DFT results

niobium cobalt nickel silicide (Nb₂CoNiSi₂) (R3̄m) by MACE-MPA-0 (machine-learned potential) -> average volume per atom 15 Å³/atom
LaNdB8C4 (I4/mmm) by DFT-LDA (remark: not the ground state) -> average volume per atom 9 Å³/atom
germanium(II) sulfide, ultrathin sheet, lattice fixed to that of GeSe by DFT (PBEsol) -> electron affinity 3.6 eV
Cd₂AgCCl (Imma), Ima2 configuration by DFT (PBE) -> enthalpy of formation 0.3 eV/atom
copper tin oxide (CuSnO₂) (P4mm), pressurized to 2 GPa by r²SCAN+D3(BJ) -> average volume per atom 14 Å³/atom
intermetallic BaZrNi₁₀ (P6/mmm) by DFT (PBE) -> average volume per atom 14 Å³/atom
HfZrGeSnO₈ (I4̄) by SevenNet-0+D3(BJ) (machine-learned potential) -> lowest q = 0 optical phonon frequency ν_opt (minus sign if imaginary) 40.20 cm-1
MgZnSSe (P3m1) by HSE06+D3(BJ) -> calculated lowest direct bandgap 2.949 eV
ordered Sn₀.₁₈₇₅Ge₀.₈₁₂₅ (P3m1) by DFT (PBE) -> lowest q = 0 optical phonon frequency ν_opt (minus sign if imaginary) 26.72 cm-1
W3MoO12 (P4), -1.5% biaxial strain in the (001) plane by MACE-MPA-0 (machine-learned potential) -> E_strained − E_unstrained 3.252 meV atom⁻¹, average in-plane stress (tensile positive) -2.567 GPa
scandium orthoaluminate (R3c), (0001)-plane biaxial strain: +1.6% by rigid-ion Morse (force field) -> average volume per atom 10 Å³/atom [measured: unstrained ScAlO3 (Pnma): volume 9.30 Å³/atom (diffraction)]
cubic perovskite KZnF3 (Pm-3m), -1.6% uniaxial strain along [001] by r2SCAN meta-GGA -> calculated lowest direct bandgap 6.666 eV
Co3Sn2Te2 (R-3m) by r2SCAN meta-GGA (remark: doubtful: it includes the strain energy of another functional's geometry) -> enthalpy of formation 0.2 eV/atom
BN (F-43m) by PET-OMAD-S (machine-learned potential) (remark: doubtful: it includes the strain energy of another functional's geometry) -> enthalpy of formation -1.4 eV/atom [measured: formation enthalpy -266.9 kJ/mol (powder, 298.15 K, fluorine bomb calorimetry)]
CoZnSiO4 (Imma), -1% biaxial strain in the (100) plane by DFT (PBEsol) -> net magnetization 0.0 μ_B/atom
K4NiBi2 (C2221) by DFT (PBE) -> enthalpy of formation -0.2 eV/atom